DFT results

Crystal  Symmetry  Case  Functional  Remark  Result  expt.
Ag2Sn3Se8  C2/m  -  DFT-PBEsol  -  ΔE_f -0.2 eV per atom  -
Ga2AlInP3As  Cm  -  PET-OMat-S+D3(BJ) (machine-learned potential)  -  polycrystalline shear modulus in the Voigt-Reuss-Hill approximation 39.23 GPa; VRH Young's modulus 100.1 GPa; Ga2Al2P3As–Ga2In2P3As mixing energy (Cmm2 endmembers as reference) 4.890 meV atom⁻¹; VRH Poisson's ratio 0.275; hardness (Vickers, empirical estimate) 5.924 GPa; longitudinal wave velocity of the polycrystalline aggregate 5.477 km s⁻¹  -
KBiS2  P-3m1  -  PET-OMat-S+D3(BJ) (machine-learned potential)  -  atomic volume 27 A^3/atom  KBiS2 (R-3m): volume 27.18 Å³/atom (293 K, diffraction)
ordered Zn0.25Cd0.75Te  P1  -  DFT-PBEsol  -  atomic volume 38 A^3/atom  -
L12 CrPt3  Pm-3m  -  DFT-r2SCAN  -  DOS within ~0.2 eV of E_F 1.220 states/eV per atom; mean Fermi velocity ⟨v_F⟩ 3.386 10⁵ m/s; near-E_F spin polarization 50.63 %; largest on-site spin moment 3.178 Bohr magnetons  ordered moment 2.88 μB (for Cr, polarized neutron diffraction)
Ca2RhPd3Ge4  P-4m2  substitutional Li impurity at the Pd site (Li_Pd) (5-fold site), doped with 16.7% lithium  optB88-vdW  -  DOS within ~0.4 eV of E_F 0.465 states/eV per atom  -
AgAlS2  P3m1  substitutional Sb impurity at the Al site (Sb_Al), 1-in-9 replacement  DFT-PBEsol  -  energy of substitution 2.5 eV  -
YbAg2Si2(100) slab  I4/mmm  film 6.2 angstroms in thickness  DFT-PBEsol  -  work function 4.2 eV  -
1T-PtS2  P-3m1  -  r2SCAN+D3(BJ)  -  atomic volume 19 A^3/atom  volume 18.26 Å³/atom (diffraction)
MoCo5  P-62m  -  DFT-HSE06  -  theoretical bandgap 0.0 eV  -
Fe2TiO5  C2/c  substitutional Co impurity at the Fe site (Co_Fe), 1-in-8 replacement  DFT-HSE06  -  energy of substitution 1.3 eV  -
ordered Mg2Si0.25Sn0.75  Pm-3m  -  DFT-HSE06  -  atomic volume 25 A^3/atom  -
RuNi2Cu(11-20) slab  R3m  film 7.7 angstroms in thickness  GAM  doubtful: it includes the strain energy of another functional's geometry  surface formation energy 2.2 J m-2  -
YScInAl(110) slab  F-43m  film 5.0 angstroms in thickness  v2-sregTM  -  DOS within ~0.2 eV of E_F 0.990 states/eV per atom  -
LaSeO3F(001) slab  P21/m  film 20.1 angstroms in thickness  TASK  -  ionization potential 5.3 eV  -
Mg3SeTe2  Cc  (010) surface, 13.3 Å film  HSEsol  -  ionization potential 6.3 eV  -
AuGeAs2  I-42d  neutral Au vacancy (V_Au), supercell size: 32 atoms, reference: pure elements  BLYP  doubtful: it includes the strain energy of another functional's geometry  E_f -0.3 eV  -
Y2Cu3InGa4  C222  Zn substituting for Ga (site 1 of 3), 1 in 12  DFT-r2SCAN  -  energy of substitution 0.5 eV  -
La2Rh2In  P4/mbm  Ce substituting for La, 1 in 12  MACE-MPA-0 (machine-learned potential)  -  energy of substitution -0.2 eV  -
Ta2Al3(100) slab  Fdd2  film 6.8 angstroms in thickness  DFT-r2SCAN  -  DOS within ~0.2 eV of E_F 0.475 states/eV per atom  -
Ta3Mo2  P4/mmm  -  SG4  -  DOS within ~0.4 eV of E_F 0.911 states/eV per atom  -
Sr2Cu3S3O2  Imm2  -  DFT-PBEsol  -  DOS within ~0.4 eV of E_F 0.471 states/eV per atom  -
Ag2GeSbS4  Pmn21  substitutional N impurity at the S site (N_S) (site 2 of 3), 1-in-16 replacement  DFT-PBEsol  doubtful: the cells may differ in a second way, such as a distortion that only some of them made, so their differences needn't come from the stated change  DOS within ~0.4 eV of E_F 0.152 states/eV per atom  -
HfCuSi2  -  slab cut parallel to the (100) plane, approximately 7 Å thick  DFT-r2SCAN  -  DOS within ~0.2 eV of E_F 0.528 states/eV per atom  -
InGa6As7  R3m  neutral Ga vacancy (site 4 of 6), 42-atom cell, from the pure elements  DFT (LDA)  doubtful: it includes the strain energy of another functional's geometry  E_f 3.4 eV  -
Bi3SbS2Se4  Pm  -  r2SCAN+D3(BJ)  -  D_calc 6.788 g/cm^3; mean nearest-neighbour (NN) spacing 2.808 Å; lattice parameter along the a axis 7.065 Å; cell length b 4.063 Å; c lattice constant 9.902 Å; angle between the a and c axes of the conventional cell 103.8 degrees  -
TiMo3S4Se4  P3m1  neutral S vacancy (site 1 of 4), 36-atom cell  DFT-r2SCAN  -  DOS within ~0.4 eV of E_F 0.207 states/eV per atom  -
Cs2TcBr4I2  I4/mmm  (100) surface, 3.9 Å film  HISS  -  DOS within ~0.2 eV of E_F 0.625 states/eV per atom  -
ordered Hf2Se0.5S0.5  P-6m2  substitutional Zr impurity at the Hf site (Zr_Hf) (3-fold site), 1-in-16 replacement  DFT-HSE06  -  energy of substitution -0.1 eV  -
RhCu  I41/amd  -  DFT-PBEsol  without LO-TO splitting  ω_max(Γ) 256 cm^-1  -
Zr2Co3Si4(110) slab  Cmce  film 9.6 angstroms in thickness  DFT-r2SCAN  -  surface formation energy 2.3 J m-2  -
ordered Ga0.5Al0.5As(100) slab  Imm2  film 7.4 angstroms in thickness  DFT-r2SCAN  doubtful  DOS within ~0.2 eV of E_F 0.300 states/eV per atom  -